crystal	space group	system	method	remark	result	observed
tetragonal Rb$_2$AsOF$_5$	I4mm, No. 107	biaxial ε$_∥$ = -1%, (110) plane	vdW-DF2	-	strain energy per atom 0.552 meV atom⁻¹; average in-plane stress (tensile positive) -0.274 GPa	-
tetragonal La$_2$CuGaAl$_6$	P4mm, No. 99	-	r2SCAN meta-GGA	doubtful	mean density of states in a window of roughly ±0.2 eV centred on E$_F$ 0.359 states/eV per atom	-
corundum-type divanadium trioxide	R$\bar{3}$c, No. 167	+2.4% axial strain in the [0001] direction	DFT-LDA	-	total magnetic moment per atom 0.49 μB/atom	-
rock-salt InN	Fm-3m	+3% uniaxial strain along [110], other dimensions held	GFN1-xTB (tight binding)	-	strain energy per atom 8.490 meV atom⁻¹; uniaxial tensile stress (negative in compression) 5.766 GPa	-
tetragonal Ba$_2$SrIn	P4/mmm, No. 123	-	rev-vdW-DF2	-	formation energy from the elements -0.24 eV per atom	-
monoclinic MgZn$_3$Ge$_2$O$_8$	Cm, No. 8	-	DFT-LDA	doubtful: it includes the strain energy of another functional's geometry	formation energy from the elements -2.00 eV per atom	-
trigonal Sn$_4$Si$_3$C	P3m1, No. 156	biaxial ε$_∥$ = +2.25%, (0001) plane	DFT-LDA	-	theoretical bandgap 0.00 eV	-
Hf2TiTe6	P-3m1	-	rVV10	-	cell volume per atom 30.2 Å^3/atom	-
Co3Al	Pm-3m	-	r2SCAN meta-GGA	-	mean density of states in a window of roughly ±0.4 eV centred on E$_F$ 0.581 states/eV per atom; spin polarisation near the Fermi level -43.71 %; highest Γ-point phonon frequency of the simulation cell 371.3 cm⁻¹; maximum local spin moment 1.612 μ_B	-
Rh2B3	P63/mmc	-	DFT (PBEsol)	without LO-TO splitting	highest phonon wavenumber at q = 0 (without LO–TO splitting) 644 cm⁻¹	-
tetragonal TiGeSi	P4/mmm, No. 123	in the WGeSi lattice	r2SCAN meta-GGA	-	mean NN distance 2.598 Å; Ti-site bond length averaged over the 10 nearest neighbours 2.666 Å	-
tetragonal TaRhPt$_2$	P4/mmm, No. 123	-	DFT-LDA	-	lowest zone-centre optic mode frequency (negative when imaginary) 99.24 cm⁻¹	-
rhombohedral Al$_7$P$_3$Bi$_2$Sb$_2$	R3m, No. 160	-	MS1	-	theoretical direct gap E$_g$,dir 0.326 eV	-
triclinic Cd$_2$Zn$_4$Se$_4$STe	P1, No. 1	-	SCAN+rVV10	-	hole effective mass (harmonic mean over directions) 0.294 m_e	-
Nb2Cu	P21/m	on the lattice of V2Cu	PET-MAD-S 1.6 (machine-learned potential)	-	lowest zone-centre optic mode frequency (negative when imaginary) 115.8 cm⁻¹	-
tetragonal LaRhIn$_5$	P4/mmm, No. 123	-	r2SCAN meta-GGA	-	cell volume per atom 24.2 Å^3/atom	-
FeB-type hafnium monosilicide	-	-	PET-OMAD-S (machine-learned potential)	-	cell volume per atom 16.7 Å^3/atom	volume = 16.97 Å³/atom (diffraction)
tetragonal KTlH$_2$F$_4$	I422, No. 97	-	PET-MAD-S 1.6 (machine-learned potential)	-	lowest zone-centre optic mode frequency (negative when imaginary) 57.73 cm⁻¹	-
AgInSn2	P4/mmm	+6.75% shear strain between [100] and [001]	HSE06 hybrid DFT	doubtful	strain energy per atom 3.956 meV atom⁻¹	-
orthorhombic Zn$_3$Se$_2$Te	Imm2, No. 44	biaxial ε$_∥$ = +3%, (001) plane	r2SCAN meta-GGA	-	strain energy per atom 9.829 meV atom⁻¹; average in-plane stress (tensile positive) 2.070 GPa	-
rhombohedral BaSrNiGa	R3m, No. 160	at 2 GPa	HSE03	-	mean density of states in a window of roughly ±0.2 eV centred on E$_F$ 0.933 states/eV per atom; mean Fermi velocity ⟨v$_F$⟩ 3.304 10⁵ m/s	-
B20 chromium monogermanide	-	-	DFT-LDA	-	mean density of states in a window of roughly ±0.2 eV centred on E$_F$ 1.167 states/eV per atom; maximum local spin moment 0.000 μ_B	-
tetragonal Cs$_2$NiBr$_5$	I4mm, No. 107	-	r2SCAN meta-GGA	-	K$_0$ 11 GPa	-
trigonal KIrS$_2$	P$\bar{3}$m1, No. 164	-	DFT-LDA	-	K$_0$ 89 GPa	-